Computed values

At the HSEsol level, rock-salt RbCl (space group Fm-3m) shows an atomic volume of 35.0 Å³/atom. In experiments on it, the volume is 35.63 Å³/atom (diffraction).
At the HSE06+D3 level, orthorhombic LiClO₄ (space group Pnma, #62) shows an atomic volume of 11.6 Å³/atom. Experimentally, it has a volume of 12.05 Å³/atom (diffraction).
According to r2SCAN+rVV10, cubic FeGe has an atomic volume of 12.7 Å³/atom. As measured, it has a volume of 12.89 Å³/atom (diffraction).
At the HSE06+D3 level, marcasite-type FeSe2 (space group Pnnm) shows an atomic volume of 15.8 Å³/atom. As measured, FeSe2 (Pnnm) has a volume of 16.61 Å³/atom (diffraction).
At the vdW-DF2 level, orthorhombic GeSe shows an atomic volume of 29.0 Å³/atom. Experimentally, GeSe (Pnma) has a volume of 22.91 Å³/atom (diffraction).
At the PBEsol level, monoclinic NaSb (space group P2₁/c, #14) shows an atomic volume of 29.1 Å³/atom. As measured, NaSb (P21/c) has a volume of 29.80 Å³/atom (diffraction).
According to r²SCAN, rocksalt MnO has an atomic volume of 10.8 Å³/atom. Experimentally, it has a volume of 10.96 Å³/atom (diffraction).
At the PBEsol level, tetragonal Th₃Si₂ (space group P4/mbm, #127) shows an atomic volume of 24.7 Å³/atom. In experiments on it, the volume is 25.50 Å³/atom (diffraction).
According to r2SCAN+U, orthorhombic LuFeO3 (space group Pnma) has an atomic volume of 11.0 Å³/atom. Measurements on it find a volume of 10.94 Å³/atom (diffraction).
According to r2SCAN+D4, σ-Ta₂Al has an atomic volume of 16.9 Å³/atom.
According to revPBE+D3, ilmenite NaBiO₃ has an atomic volume of 14.5 Å³/atom. Measurements on it find a volume of 14.31 Å³/atom (diffraction).
At the optB86b-vdW level, hexagonal SrIn₂As₂ (space group P6₃/mmc, #194) shows an atomic volume of 28.5 Å³/atom.
At the OFR2 level, A15 Cr₃Ga shows an atomic volume of 11.7 Å³/atom. In the lab, it shows a volume of 12.58 Å³/atom (diffraction).
At the LDA level, tetragonal Na₂MnGe₂Se₆ (space group I4/mcm, #140) shows an atomic volume of 23.8 Å³/atom. In the lab, Na2MnGe2Se6 (I4/mcm) shows a volume of 26.19 Å³/atom (153 K, diffraction).
According to RPBE, B2 NiAl (space group Pm-3m) has an atomic volume of 12.4 Å³/atom. In the lab, it shows a volume of 11.96 Å³/atom (diffraction).
According to r2SCAN+rVV10, L21 Ni₂MnGa has an atomic volume of 11.9 Å³/atom.
At the PBEsol level, Y₂C electride (space group R3̄m, #166) shows an atomic volume of 22.3 Å³/atom. Experiment gives it a volume of 22.71 Å³/atom (diffraction).
At the rVV10 level, MoSi2-type Hf2Cu (space group I4/mmm) shows an atomic volume of 19.0 Å³/atom. In the lab, Hf2Cu (I4/mmm) shows a volume of 18.64 Å³/atom (diffraction).
According to PBE, monoclinic K₂EuGeSe₅ (space group P2₁/c, #14) (remark: it relaxed far from the starting structure) has an atomic volume of 30.1 Å³/atom. Experimentally, it has a volume of 29.22 Å³/atom (167 K, diffraction).
At the BLYP level, rhombohedral VCl₃ (space group R3̄, #148) (remark: it relaxed far from the starting structure) shows an atomic volume of 46.8 Å³/atom. Experimentally, VCl3 (R-3) has a volume of 22.62 Å³/atom (diffraction).
According to r2SCANh, monazite-type SrSeO₄ has an atomic volume of 14.5 Å³/atom. Measurements on it find a volume of 14.52 Å³/atom (diffraction).
According to vdW-DF3-opt2, spinel CuRh₂S₄ (space group Fd3̄m, #227) has an atomic volume of 16.8 Å³/atom. In the lab, it shows a volume of 16.76 Å³/atom (diffraction).
According to HSE06, xenotime YPO₄ has an atomic volume of 12.0 Å³/atom. Measurements on it find a volume of 11.90 Å³/atom (diffraction).
According to vdW-DF-cx, cubic Co₂VGa (space group Fm3̄m, #225) has an atomic volume of 11.6 Å³/atom. When it is measured, the volume is 12.08 Å³/atom (diffraction).